PBE+D3(BJ) gives In2GaTe2S2 (Pm) (+2% uniaxial strain along [100]) an atomic volume of 28.5 Å^3/atom.

PBE predicts that TaW2N3 (P-6m2) has an atomic volume of 10.5 Å^3/atom.

PBEsol predicts that layered lithium chromite (remark: not the ground state) has an atomic volume of 8.7 Å^3/atom. In the lab, LiCrO2 (R-3m) shows a volume of 8.76 Å³/atom (diffraction).

r2SCAN predicts that SiGe (Imm2) has an atomic volume of 21.4 Å^3/atom.

rigid-ion Morse (force field) gives ZrNiO3 (R-3) an atomic volume of 11.8 Å^3/atom.

PET-OMat-S (machine-learned potential) gives Cd2AsI (P3m1) an atomic volume of 30.4 Å^3/atom.

PET-OMat-S+D3(BJ) (machine-learned potential) predicts that W2S3Se (Cm) (at 2 gigapascals) has an atomic volume of 17.6 Å^3/atom.

LDA predicts that HgAu2SiTe4 (I-42m) has an atomic volume of 29.7 Å^3/atom.

LDA gives MoZrHfN3 (P3m1) (+2.4% biaxial strain parallel to (0001)) an atomic volume of 11.1 Å^3/atom.

LDA gives BiSbSe3 (R3m) (at 8 gigapascals) an atomic volume of 22.9 Å^3/atom.

PBE+D3(BJ) gives TlCsBr3 (Pm-3m) an atomic volume of 38.8 Å^3/atom.

PBEsol predicts that In6PNAs4 (Pmm2) (-1.2% biaxial strain parallel to (001)) has an atomic volume of 24.9 Å^3/atom.